Calculated properties

## Fe8Ga7O48PtTe8 (P312)
HSE06 results
theoretical bandgap energy: 0.9 eV

## K2CuCl5 (I4mm), (112) surface
r2SCAN+rVV10 results
remark: may be polar
surface energy per unit area: 0.2 J/m²

## MoMn3Ni12 (P4/mmm)
r2SCAN results
E_form: -0.1 eV per atom

## AgBr6Cs2Nd (Fm-3m)
r2SCAN, harmonic results
lowest optical phonon frequency ω_opt(Γ) in r2SCAN (< 0 if imaginary): -19 cm-1
maximum Γ-point phonon frequency ω_max (r²SCAN, no non-analytic term correction): 184 cm-1
lowest phonon frequency at cell-doubling wave vectors from r2SCAN (negative values denote imaginary modes): -17 cm-1
softest unstable phonon frequency calculated with the r2SCAN functional (negative, or 0 if there is none): -19 cm-1
max. phonon freq. (r2SCAN): 203 cm-1
octahedral rotation mode frequency (r2SCAN, negative means imaginary): -19 cm-1

## HfMnMo (Imma)
r2SCAN results
largest atomic magnetic moment: 2.53 μB
magnetization: 0.00 T
absolute value of the spin polarization at EF: 0.00 %
ferromagnetic stabilization energy relative to the lowest competing magnetic order: -64 meV per magnetic atom

## 1T-PtS2
r2SCAN+rVV10 results
E_form: -0.5 eV per atom
measured: formation enthalpy -110 kJ/mol (at 298 K)

## NiRb2Se4Ta (Fddd)
r2SCANh results
remark: the magnetic order is undecided
magnetic moment per atom: 0.1 Bohr magnetons per atom

## STlZr3 (Cmcm)
r2SCAN+rVV10 results
E_form: -0.9 eV per atom

## Mn3NiO12Y4 (P-1)
r2SCAN+U results
theoretical bandgap energy: 0.5 eV

## Nb4Mo3Ru (Pmmm)
r2SCAN results
calculated density: 9.59 g/cc
energy above the lowest-energy combination of other phases: 3 meV/atom
cohesive energy: 6.33 eV per atom
electronic DOS g(EF): 0.54 per eV per atom

## Cr2MnFeAl2 (P4mm)
r2SCAN results
largest atomic magnetic moment: 3.62 μB
magnetization: 0.00 T
absolute value of the spin polarization at EF: 0.00 %

## ordered BeSnSb0.125As1.5P0.375 (C2), (20-3) slab
r2SCAN results
surface energy per unit area: 0.9 J/m²

## D03 AlCu3, (331) slab
r2SCAN results
surface energy per unit area: 1.7 J/m²

## Al2Ca5Sb6 (Pbam), interstitial H atom
the study of a defect (r2SCAN+rVV10, against HSE06's band edges) results
defect formation energy at mid-gap under the most favorable growth conditions: 1.30 eV

## C16RuSi15 (Cm)
r2SCAN results
calculated density: 3.53 g/cc
energy above the lowest-energy combination of other phases: 134 meV/atom
cohesive energy: 6.36 eV per atom

## Ag3Ca2La (Cmmm)
r2SCAN results
calculated density: 5.82 g/cc
energy above the lowest-energy combination of other phases: 24 meV/atom
cohesive energy: 3.07 eV per atom
electronic DOS g(EF): 0.67 per eV per atom

## Sr3Fe2TeO9 (C2/m)
r2SCAN results
calculated density: 5.80 g/cc
energy above the lowest-energy combination of other phases: -27 meV/atom
cohesive energy: 5.13 eV per atom

## C2Cr3Ga2V (P3m1), no spin
r2SCAN results
E_form: -0.2 eV per atom

## BiPd2Sc5 (I4/mcm)
r2SCAN results
E_form: -0.7 eV per atom

## AuBa8N8O16Ta7 (P4mm)
r2SCAN results
calculated density: 8.58 g/cc
energy above the lowest-energy combination of other phases: 227 meV/atom
cohesive energy: 6.32 eV per atom

## Hf14ZrOsO32 (P1)
r2SCAN results
calculated density: 9.92 g/cc
energy above the lowest-energy combination of other phases: 38 meV/atom
cohesive energy: 7.63 eV per atom

## Tb4InSe3 (I4/mmm)
r2SCAN+rVV10 results
calculated density: 8.12 g/cc
energy above the lowest-energy combination of other phases: -5 meV/atom
electronic DOS g(EF): 0.25 per eV per atom

## Tm4RuCd3 (P4/mmm), neutral Tm vacancy
r2SCAN results
remark: 4f moments left out
total magnetic moment change ΔM upon vacancy formation: 0.00 μB

## Ca4Ta2O9 (P-3c1)
DD-r2SCANH with spin-orbit coupling results
theoretical bandgap energy: 7.5 eV

## Cu2LiSi (Fm-3m), compare: mixture
LDA against the same mixture relaxed again results
ΔE_LDA vs. competing-phase mixture: -12 meV/atom

## Cu2CdSiSe3S (Cm)
r2SCAN+rVV10 results
bulk modulus B: 74 GPa

## Pb27ReSn8Te36 (Amm2)
r2SCAN+rVV10 results
remark: the magnetic order is undecided
largest atomic magnetic moment: 2.85 μB
magnetization: 0.02 T
absolute value of the spin polarization at EF: 56 %
ferromagnetic stabilization energy relative to the lowest competing magnetic order: 3 meV per magnetic atom

## CuSSb (Pnma)
HSE06 results
theoretical smallest direct gap: 0.64 eV
theoretical band gap with SOC: 0.58 eV

## MgHgZn2S4 (I-42m)
an optimally tuned hybrid with spin-orbit coupling results
theoretical bandgap energy: 3.2 eV

## N3SY4 (R-3m)
r2SCAN results
calculated density: 5.52 g/cc
energy above the lowest-energy combination of other phases: 1 meV/atom
cohesive energy: 6.26 eV per atom
electronic DOS g(EF): 0.17 per eV per atom

## MnPd6Ta (P4/mmm)
r2SCAN results
average volume per atom: 15 Å³ per atom

## TiRh4In3 (Im-3m)
r2SCAN results
rms Fermi velocity: 4.53 10⁵ m/s
ħω_p,a: 3.82 eV
ωp (E ∥ b): 3.82 eV
c-axis plasma energy ħω_p: 3.82 eV